crystal & space group & functional & remark & result & measured \\
\hline
orthorhombic InBr (010)/cubic SnTe (100) heterointerface & - & r2SCAN+rVV10 with HSE06 band edges & - & valence band lineup (film measured from the substrate) -0.661 eV; conduction band lineup (film measured from the substrate) 0.390 eV & - \\
Fm-3m Co2MnSi(110) on P4/nmm SnO(001) & - & r2SCAN+rVV10 with HSE06 band edges & this method failed a lab check: a barrier's change between two metals on one substrate & n-type Schottky barrier height -0.203 eV; p-type Schottky barrier height 0.445 eV & - \\
hexagonal Ti (0001)/cubic InAs (110), lattice match 2 & - & r2SCAN+rVV10 with HSE06 band edges & this method failed a lab check: a barrier's change between two metals on one substrate & n-type Schottky barrier height -0.663 eV; p-type Schottky barrier height 0.953 eV & - \\
amorphous ZrO$_{2}$–NbZr interface & - & r²SCAN & a learned potential made the glass & Φ$_{m}$,vac (separated metal slab) 3.51 eV; work of separation W$_{sep}$ without relaxation 4.07 J m⁻² & - \\
tripotassium hydrogen diselenate (K$_{3}$HSe$_{2}$O$_{8}$) & #15 & r2SCAN+rVV10 & - & atomic volume 15 Å^3/atom & volume = 15.53 Å³/atom (diffraction) \\
InGa$_{2}$N$_{3}$ & #36 & derived from HSE06 and from an estimate of the branch point (r2SCAN) & - & shifted CNL position E$_{CNL}$ − E$_{C}$ -0.068 eV & - \\
tetragonal PdS (110)/TiO$_{2}$ (110) [P4$_{2}$/mnm] interface & - & r2SCAN+rVV10 & - & work of separation (WoS) 0.338 J m⁻²; shortest interatomic distance across the interface 1.62 Å; interface dipole barrier 0.941 eV & - \\
F-43m GaSb(110) on Fm-3m PbSe(110) & - & r2SCAN+rVV10 & - & work of separation (WoS) 0.919 J m⁻²; shortest interatomic distance across the interface 2.50 Å; interface dipole barrier 0.501 eV & - \\
WSeS/MoTeSe bilayer & - & r2SCAN+rVV10 with HSE06 band edges & this method failed a lab check: barrier for holes & valence band lineup (bottom layer measured from the top layer) 0.144 eV & - \\
Fm-3m RbBr(110) on Fm-3m Ba2MgWO6(110) & - & r2SCAN+rVV10 with HSE06 band edges & - & valence band lineup (film measured from the substrate) -0.732 eV; conduction band lineup (film measured from the substrate) 0.339 eV & - \\
In$_{0.3125}$Ga$_{0.6875}$As–Al$_{0.25}$Ga$_{0.75}$As$_{0.75}$Sb$_{0.25}$ heterointerface, strained to GaAs (001) & - & HSE06 + SOC & - & conduction band lineup (second layer measured from the first layer) 0.535 eV; valence band lineup (first layer measured from the second layer) -0.148 eV; calculated bandgap of the first layer 0.878 eV; calculated bandgap of the second layer 1.27 eV & - \\
tetragonal diiron boride (001) deposited on tetragonal copper zinc germanium sulfide (001) & - & r2SCAN+rVV10 & this method failed a lab check: work of separation & work of separation (WoS) 1.47 J m⁻² & - \\
Cmme Pb2OClF(010) on P-3m1 CaZn2As2(10-11) & - & r2SCAN+rVV10 with HSE06 band edges & - & valence band lineup (film measured from the substrate) -3.42 eV; conduction band lineup (film measured from the substrate) -1.29 eV & - \\
SiGe (110) contacted by Zr$_{2}$Si & - & r²SCAN & - & interfacial energy 0.758 J m⁻² & - \\
cubic ScNiSb (110)/cubic K$_{2}$Se (110) interface & - & r2SCAN+rVV10 & - & work of separation (WoS) 0.906 J m⁻²; shortest interatomic distance across the interface 2.43 Å; interface dipole barrier 2.45 eV & - \\
SiC (110) [F$\bar{4}$3m]/rhombohedral double perovskite Ba$_{2}$BiSbO$_{6}$ (11$\bar{2}$0) heterointerface, lattice match 2 & - & r2SCAN+rVV10 with HSE06 band edges & - & valence band lineup (film measured from the substrate) 0.0605 eV; conduction band lineup (film measured from the substrate) -0.417 eV & - \\
cubic Nb$_{3}$Pt (111)/t-HfO$_{2}$ (101), lattice match 2 & - & r2SCAN+rVV10 with HSE06 band edges & this method failed a lab check: a barrier's change between two metals on one substrate & n-type Schottky barrier height 2.43 eV; p-type Schottky barrier height 3.88 eV & - \\
P63/mmc Mg(0001) on Fm-3m Pb(111) & - & r2SCAN+rVV10 & - & work of separation (WoS) 1.09 J m⁻²; shortest interatomic distance across the interface 3.08 Å; contact potential difference (CPD) 0.244 eV & - \\
P63/mmc C(0001) on R-3c Al2O3(0001) & - & r2SCAN+rVV10 & - & shortest interatomic distance across the interface 2.84 Å; interface dipole barrier -0.858 eV & - \\
tetragonal Hf$_{3}$Si$_{2}$ (100)/tetragonal Cu$_{2}$CdSiTe$_{4}$ (110) interface & - & r2SCAN+rVV10 & this method failed a lab check: work of separation & work of separation (WoS) 2.41 J m⁻² & - \\
Si (111) contacted by MoSi$_{2}$ & - & r²SCAN & - & interfacial energy 1.71 J m⁻² & - \\
cubic SrMg (100)/cubic CsF (100) interface & - & r2SCAN+rVV10 & - & shortest interatomic distance across the interface 2.04 Å; interface dipole barrier 3.29 eV & - \\
AlSb (001) contacted by Na & - & r²SCAN & - & interfacial energy -0.868 J m⁻² & - \\
tetragonal Ba$_{2}$CaWO$_{6}$ (001)/cubic Ge (100) heterointerface & - & r2SCAN+rVV10 with HSE06 band edges & - & valence band lineup (film measured from the substrate) -3.61 eV; conduction band lineup (film measured from the substrate) -0.0324 eV & - \\